Compound; Symmetry; Case; Functional; Remark; Result; measured
Sb2SiTe4; #166; -; HSE06 hybrid DFT; -; calculated smallest direct gap 0.28 eV; -
PdCaC3; #191; -; r2SCAN meta-GGA; -; formation energy -0.26 eV/atom; -
ScMgCu2Ba4O5TeSeF; #129; -; HSE06+D3; -; formation energy -2.57 eV/atom; -
CoHf26; #197; -; r2SCAN meta-GGA; -; magnetic moment per atom 0.00 μB/atom; -
Pb2TeO5; #15; -; r2SCAN+rVV10; -; bulk modulus B0 78 GPa; -
Sr2SF2; #164; -; HSE06 hybrid DFT; -; calculated bandgap energy 4.28 eV; -
Co3NaSe3; #176; -; r2SCAN meta-GGA; -; "maximum local magnetic moment 1.98 μ_B; Js 0.00 T; ferromagnetic stabilization energy relative to the lowest competing magnetic order -61 meV per magnetic atom"; -
Gd2O7C2; #150; -; an estimate of Ce³⁺'s light (PBEsol ΔSCF and a learned potential's force constants); in a strongly distorted host; "estimated Ce³⁺ Stokes shift 0.61 eV; est. emission FWHM per band (Ce³⁺ doublet, 300 K) 339 meV"; -
HgAg2GeSe2S2; #5; -; r2SCAN+rVV10; -; "G 13 GPa; Young modulus 35 GPa"; -
Hf2BP; P63/mmc; -; r2SCAN meta-GGA; -; magnetic moment per atom 0.00 μB/atom; -
Nb4TiS4; #12; (0 0 1) facet, slab: large; RPBE; -; H adsorption energy (RPBE) 0.00 eV; -
neodymium orthotantalate (NdTaO4); #14; -; r2SCAN meta-GGA; -; atomic volume 13.9 Å3/atom; NdTaO4 (C2/c): volume 13.06 Å³/atom (diffraction)
Ti2Ta2O9; C2/c; -; r2SCAN meta-GGA; -; magnetic moment per atom 0.00 μB/atom; -
BiInSn6Te8; Fm-3m; -; r2SCAN+rVV10; -; formation energy -0.28 eV/atom; -
GaAgSi3H2Cl3; #12; -; HSE06 hybrid DFT; -; calculated smallest direct gap 2.24 eV; -
tetragonal BiLaOS2; -; -; r2SCAN+rVV10; -; atomic volume 22.7 Å3/atom; -